Formula & Symmetry & Case & Theory & Remark & Result & experimental value \\
\hline
antifluorite Mg2C & - & -3.6% strain along [001], no Poisson relaxation & DFT (PBEsol) & - & hole conductivity effective mass (directional harmonic mean) 0.375 m0; energy relative to the unstrained structure 16.32 meV per atom; axial stress under uniaxial loading (tensile positive) -11.17 GPa & - \\
monoclinic B3PAsSb & No. 8 & - & PBE+D3(BJ) & - & hole conductivity effective mass (directional harmonic mean) 0.257 m0 & - \\
B4 MgO & - & in the unit cell of ZnO & PBE+D3(BJ) & - & hole conductivity effective mass (directional harmonic mean) 1.074 m0 & - \\
In2GaYN4 & Pm & -1% uniaxial strain along [001] & DFT (PBEsol) & - & hole conductivity effective mass (directional harmonic mean) 2.003 m0; energy relative to the unstrained structure 0.700 meV per atom; axial stress under uniaxial loading (tensile positive) -1.423 GPa & - \\
CuScSe2 & I-42d & - & DFT (PBEsol) & doubtful & hole conductivity effective mass (directional harmonic mean) 1.651 m0 & - \\
InScO3 & P63/mmc & on the lattice of InGaO3 & DFT (PBE) & doubtful & hole conductivity effective mass (directional harmonic mean) 1.296 m0 & - \\
rhombohedral ordered Ga0.5Al1.5O3 & No. 146 & - & DFT (PBE) & - & hole conductivity effective mass (directional harmonic mean) 1.797 m0 & - \\
monoclinic Y3Sc4InN8 & No. 6 & - & LAK & - & hole conductivity effective mass (directional harmonic mean) 0.494 m0 & - \\
orthorhombic Pb2ZrSnO6 & No. 25 & in the unit cell of Pb2TiSnO6 & DFT (PBEsol) & - & hole conductivity effective mass (directional harmonic mean) 0.537 m0 & - \\
LuBiSc2O6 & R32 & - & DFT (PBE) & - & hole conductivity effective mass (directional harmonic mean) 3.369 m0 & - \\
BaSrHf2O6 & P4/mmm & +2.4% uniaxial strain along [001], other dimensions held & rev-vdW-DF2 & doubtful & hole conductivity effective mass (directional harmonic mean) 1.188 m0 & - \\
monoclinic PbTeO3 & No. 11 & +2% strain along [010], no Poisson relaxation & r²SCAN+rVV10 & - & hole conductivity effective mass (directional harmonic mean) 2.708 m0; energy relative to the unstrained structure 1.821 meV per atom; axial stress under uniaxial loading (tensile positive) 2.044 GPa & - \\
BaAlSiH & P3m1 & -1% biaxial strain in the (0001) plane & LDA (VWN) & - & hole conductivity effective mass (directional harmonic mean) 0.553 m0 & - \\
GeSi9 & R3m & - & r²SCAN+rVV10 & - & hole conductivity effective mass (directional harmonic mean) 0.210 m0 & - \\
SnPtS4 & Imma & +4.5% shear strain between [100] and [010] & DFT (PBE) & - & hole conductivity effective mass (directional harmonic mean) 0.717 m0 & - \\
tetragonal ordered Sc0.5In0.5N & No. 123 & external pressure of 3 GPa & DFT (PBE) & doubtful & hole conductivity effective mass (directional harmonic mean) 0.537 m0 & - \\
rhombohedral Cu3TeS3Cl & No. 160 & biaxially strained by +2% in the (0001) plane & WC & doubtful & hole conductivity effective mass (directional harmonic mean) 0.834 m0 & - \\
chalcopyrite ZnSiAs2 & - & - & PBE+D2 & - & hole conductivity effective mass (directional harmonic mean) 0.130 m0 & - \\
příbramite (CuSbSe2) & Pnma & +1.5% biaxial strain in the (001) plane & GLLB-SC & - & hole conductivity effective mass (directional harmonic mean) 1.490 m0 & - \\
triclinic La2MnSiO6 & No. 2 & - & DFT (PBE) & not the ground state; doubtful & hole conductivity effective mass (directional harmonic mean) 1.738 m0 & - \\
monoclinic Y2TaNbO8 & No. 3 & external pressure of 8 GPa & DFT (PBEsol) & - & hole conductivity effective mass (directional harmonic mean) 1.785 m0 & - \\
Y3TaO7 & C2221 & - & DFT (PBEsol) & - & hole conductivity effective mass (directional harmonic mean) 1.843 m0 & - \\
cubic Cs3As & No. 225 & - & DFT-LDA & - & hole conductivity effective mass (directional harmonic mean) 0.587 m0 & - \\
orthorhombic SnGeSi2O8 & No. 65 & +1.6% equibiaxial strain in (001), other strain components zero & RPBE+D3 & - & hole conductivity effective mass (directional harmonic mean) 1.464 m0 & - \\
monoclinic ZnSiO3 & No. 8 & - & PBE+D3 & doubtful & hole conductivity effective mass (directional harmonic mean) 1.430 m0 & - \\
orthorhombic ordered Sn2.25Si0.75O4 & No. 21 & biaxially strained by +3% in the (001) plane & DFT (PBEsol) & doubtful & hole conductivity effective mass (directional harmonic mean) 2.281 m0 & - \\
2H-WSe2 & - & -3% equibiaxial strain in (0001), other strain components zero & GLLB-SC & - & hole conductivity effective mass (directional harmonic mean) 0.544 m0 & WSe2 (monolayer, P63/mmc): hole mass = 0.45 m_e (monolayer, temperature dependence of Shubnikov-de Haas oscillation amplitude) \\
MoSSe & P63mc & - & DFT-LDA & - & hole conductivity effective mass (directional harmonic mean) 0.784 m0 & - \\
Cu2ClBr & P3m1 & - & DFT (PBEsol) & - & hole conductivity effective mass (directional harmonic mean) 0.545 m0; VRH shear modulus G 11.28 GPa; Hill-averaged Young's modulus 31.75 GPa; second-order elastic constant C11 70.95 GPa; second-order elastic constant C12 49.72 GPa & - \\
rock-salt BaO & Fm-3m & at 2 GPa & PBE+SOC & - & hole conductivity effective mass (directional harmonic mean) 0.981 m0 & - \\
tetragonal ScTaO4 & No. 115 & external pressure of 7.5 GPa & LAK & - & hole conductivity effective mass (directional harmonic mean) 1.125 m0 & - \\
trigonal Mg3CdZn2O6 & No. 156 & - & DFT (PBE) & - & hole conductivity effective mass (directional harmonic mean) 0.828 m0; VRH shear modulus G 37.01 GPa; Hill-averaged Young's modulus 100.1 GPa; second-order elastic constant C11 167.5 GPa; second-order elastic constant C12 88.51 GPa & - \\